TaMn2 (P63/mmc) | MACE-MPA-0 (machine-learned potential) | volume: 13.0 Å³/atom; vs measured: volume = 13.26 Å³/atom (diffraction)
ordered Ge<sub>2.5</sub>Si<sub>0.5</sub>C (R3m), biaxially strained by +2% in the (0001) plane | GGA-PBEsol | lattice constant a: 3.652 Å | lattice constant c: 35.64 Å | density: 5.026 g/cm³ | mean distance to the nearest neighbour: 2.132 Å | shortest distance from C to its first shell of neighbours: 1.980 Å | longest distance from C to its first shell of neighbours: 2.188 Å
Sr<sub>2</sub>TiSnO<sub>6</sub> (Fm-3m), biaxially strained by -0.5% in the (110) plane | PET-MAD-S 1.6+D3(BJ) (machine-learned potential) | volume: 12.5 Å³/atom
rocksalt magnesium oxide, biaxially strained by +3% in the (111) plane | GGA-PBE | energy relative to the unstrained cell: 18.82 meV/atom | mean in-plane stress, positive in tension: 9.933 GPa
FeCo<sub>9</sub> (P-6m2) | GGA-PBE | net moment: 1.66 μB/atom
Sr2SnS4 (Ama2), -1.2% biaxial strain in the (010) plane | GGA-PBEsol | longest distance from S to its first shell of neighbours: 2.431 Å | strain normal to the (010) plane: 1.030 %
InGaMgO<sub>4</sub> (R3m) | GGA-PBEsol | volume: 11.6 Å³/atom
In<sub>2</sub>NSb (Cm), -2.4% strain applied along the [100] axis | GGA-PBE | energy relative to the unstrained cell: 3.657 meV/atom | uniaxial stress, positive in tension: -1.927 GPa
tungsten mononitride (I4/mmm) | DFT-LDA | volume: 11.4 Å³/atom; vs measured: WN (P-6m2): volume = 10.23 Å³/atom (diffraction)
ordered Sn<sub>0.125</sub>Si<sub>0.875</sub>C (Pm), +3% shear deformation between [010] and [100] | SevenNet-0 (machine-learned potential) | energy relative to the unstrained cell: 3.392 meV/atom | shear stress: 3.232 GPa
2H-tungsten diselenide, +2% strain applied along the [11-20] axis | GW (G₀W₀@PBE) | theoretical band gap: 1.14 eV; vs measured: unstrained WSe2 (layer-type, P63/mmc): band gap = 1.2 eV
ordered Sn<sub>2.5</sub>Ge<sub>0.5</sub>C<sub>2</sub> (R3m), biaxially strained by -0.75% in the (0001) plane | rev-vdW-DF2 | volume: 18.2 Å³/atom